Q: What does r²SCAN+rVV10 give for C2F6Fe6Si (space group P-31m) (constrained to the Ti6SiC2F6 lattice)?
A: The electronic density of states near the Fermi level (within about 0.4 eV) is 0.442 states/eV per atom, the spin polarisation near the Fermi level is -33.86 % and the maximum site-projected spin moment is 3.299 Bohr magnetons.

Task: estimate the r2SCAN result for Ni2Ge (dinickel germanide) (space group P4/nmm) ((001) in-plane biaxial strain of +1%).
Answer: a-axis lattice constant 3.525 Å, cell parameter along the c axis 5.913 Å, density 8.591 g/cc, nearest-neighbor distance averaged over all atoms 2.318 Å, min. Ni–1NN distance 2.296 Å and longest Ni bond length in the first coordination shell 2.700 Å

Task: estimate the PET-OMat-S (machine-learned potential) result for Co6PdPt5 (space group Immm) ((001) plane strained biaxially by +2.4%, remaining dimensions unchanged).
Answer: ⟨σ∥⟩ (tension positive) 8.608 GPa

Q: What does PBEsol give for Heusler InMnNi2?
A: The cell volume per atom is 13.2 Å³/atom.
As measured, it has a volume of 13.96 Å³/atom (diffraction).

Task: estimate the PET-OMat-S (machine-learned potential) result for AuCuInSn2 (space group P3m1).
Answer: lowest ω_opt(Γ) (< 0 if imaginary) 43.92 cm^-1

Task: estimate the PBEsol result for Sc3NiGa3Ge2 (space group P-62m).
Answer: bulk modulus K 102 GPa

Task: estimate the rev-vdW-DF2 result for SSe3SnZr (space group Cm) ((100) in-plane biaxial strain of -0.8%).
Answer: electronic density of states near the Fermi level (within about 0.2 eV) 0.267 states/eV per atom, strain energy Es 0.878 meV/atom and ⟨σ∥⟩ (tension positive) -0.797 GPa

Task: estimate the HSE06 result for AlTa5 (space group C2/m) (under an applied pressure of 3 GPa).
Answer: calculated band gap 0.00 eV